Formula & Space group & Theory & Result & experiment \\
\hline
AuCeGe & P6$_{3}$mc, hexagonal & r²SCAN & maximum integrated spin magnetization within an atomic sphere 1.02 μB; total energy of the lowest non-AM ordering minus that of the lowest AM ordering -3.7 meV per magnetic atom & ordered moment = 1.1 μB (for Ce, neutron powder diffraction) \\
Ir$_{9}$CoFe$_{2}$ & P4/mmm, tetragonal & r²SCAN & magnetization M 0.00 μ_B/atom & - \\
IrMnLiH$_{6}$ & F$\bar{4}$3m, cubic & HSE & calculated E$_{g}$ 3.74 eV & - \\
Ga$_{4}$Ir$_{5}$Ca$_{2}$ & Fmmm, orthorhombic & r²SCAN & imaginary part of the interband dielectric function at 0.5 eV 84; imaginary part of the interband dielectric function at 0.75 eV 56; imaginary part of the interband dielectric function at 1 eV 46; imaginary part of the interband dielectric function at 1.25 eV 35; imaginary part of the interband dielectric function at 1.5 eV 22; imaginary part of the interband dielectric function at 2 eV 13 & - \\
BiMgRaH & P3m1, trigonal & r2SCAN+rVV10 & valence-band separation E$_{v1}$ − E$_{v2}$ 0.00 eV & - \\
Mg$_{2}$Fr$_{3}$F$_{7}$ & I4/mmm, tetragonal & r²SCAN & hole effective mass in the ab plane 1.9 m_0 & - \\
SrNiRh2Ga4 & R-3m & r²SCAN & average QTAIM atomic volume of Sr 20.4 Å^3; average QTAIM atomic volume of Ni 11.8 Å^3; average QTAIM atomic volume of Rh 20.7 Å^3; average QTAIM atomic volume of Ga 16.5 Å^3 & - \\
Cu$_{3}$MgSr$_{2}$Sb$_{4}$ & P$\bar{4}$m2, tetragonal & r²SCAN & average QTAIM atomic volume of Sr 20.1 Å^3; average QTAIM atomic volume of Mg 6.9 Å^3; average QTAIM atomic volume of Cu 17.5 Å^3; average QTAIM atomic volume of Sb 34.6 Å^3 & - \\